r²SCAN gives V2O5 [C2/c] (on the lattice of Nb2O5) a calculated band gap of 2.47 eV. Experimentally, unstrained V2O5 (Pmmn) has an optical gap of 2.31 eV (powder, diffuse reflectance).
DFT-LDA predicts that Pt2MoTa [Pmm2] (on the lattice of WMoPt2) has a calculated band gap of 0.00 eV.
HSE gives a 2D sheet of PbSe (-0.5% uniaxial strain in its plane, at right angles to a shortest lattice vector) a calculated band gap of 1.63 eV.
rev-vdW-DF2 predicts that TiSeTe [R3m] (on the lattice of MoSeTe) has a calculated band gap of 0.00 eV.